DFT results

WMoSe2S2 [P-6m2], SL with (m, n) = (2, 2) by PBE+D3(BJ) → hole mass (harmonic mean over directions) 0.753 m_e, shear modulus (Hill average) 45.85 GPa, Young's modulus (Hill average) 109.7 GPa, elastic constant C11 218.1 GPa, elastic constant C12 45.38 GPa, elastic constant C13 11.76 GPa
hexagonal delafossite CuScO2 by LDA → hole mass (harmonic mean over directions) 2.010 m_e
Al2PBr [Pmn21] by PBE+D3 → hole mass (harmonic mean over directions) 1.367 m_e
CdMgO2 [P-4m2] by mBJ → hole mass (harmonic mean over directions) 1.312 m_e
Ga2Al2Se3S3 [P1], 1 + 1 superlattice by PBE → hole mass (harmonic mean over directions) 0.777 m_e
HfSnCl8 [P-1], SL with (m, n) = (2, 2) by r²SCAN (remark: doubtful) → hole mass (harmonic mean over directions) 2.026 m_e
Mg2ZnCdTe4 [P-4m2], SL with (m, n) = (1, 1) by PBEsol+SOC → hole mass (harmonic mean over directions) 0.236 m_e
ScGaO3 [P63/mmc] by PBE → hole mass (harmonic mean over directions) 1.095 m_e
ZrSnSe4 [P3m1] by RPBE (remark: doubtful) → hole mass (harmonic mean over directions) 0.512 m_e
Ga2PAs [Pmn21] by PBE → hole mass (harmonic mean over directions) 0.124 m_e
WS2 [P63/mmc] by LDA → hole mass (harmonic mean over directions) 0.637 m_e; vs experiment: WS2 (single layer, P63/mmc): hole mass 0.39 m_e (monolayer, film, 300 K, parabolic fit of ARPES bands)
WMoSe4 [P-6m2] by GFN1-xTB (tight binding) → hole mass (harmonic mean over directions) 0.674 m_e
BaSrZr2O6 [Pmma], 2 + 2 superlattice by PBE (remark: doubtful) → hole mass (harmonic mean over directions) 1.302 m_e
Li2SrTaNbO7 [P4/mmm], SL with (m, n) = (2, 2) by LDA → hole mass (harmonic mean over directions) 1.709 m_e
SrTiO3 [P4mm] by revTPSS (remark: doubtful) → hole mass (harmonic mean over directions) 1.162 m_e
AlGaP2 [P-4m2], SL with (m, n) = (1, 1) by revPBE → hole mass (harmonic mean over directions) 0.276 m_e
TaNbN2 [Pmm2], 2 + 2 superlattice by LDA (remark: doubtful) → hole mass (harmonic mean over directions) 0.173 m_e
Al3Ga3P4As2 [Cm], SL with (m, n) = (2, 2) by MS2 → hole mass (harmonic mean over directions) 0.291 m_e
Zn2SeTe [Pmn21] by optB88-vdW → hole mass (harmonic mean over directions) 0.186 m_e
WSeS [P-6m2], SL with (m, n) = (4, 4) by GFN1-xTB (tight binding) → hole mass (harmonic mean over directions) 0.723 m_e
Ba2F2IBr [P4mm], 1 + 1 superlattice by PBEsol (remark: doubtful) → hole mass (harmonic mean over directions) 1.018 m_e
HfZrSnSiO8 [I-4m2], SL with (m, n) = (1, 1) by PBE → hole mass (harmonic mean over directions) 3.593 m_e
CdHgZn2Te4 [P3m1], SL with (m, n) = (1, 1) by LDA → hole mass (harmonic mean over directions) 0.117 m_e, shear modulus (Hill average) 18.94 GPa, Young's modulus (Hill average) 50.34 GPa, elastic constant C11 73.81 GPa, elastic constant C12 37.78 GPa, elastic constant C13 31.48 GPa
CsSnBr2Cl [P4/mmm] by MS2 → hole mass (harmonic mean over directions) 0.065 m_e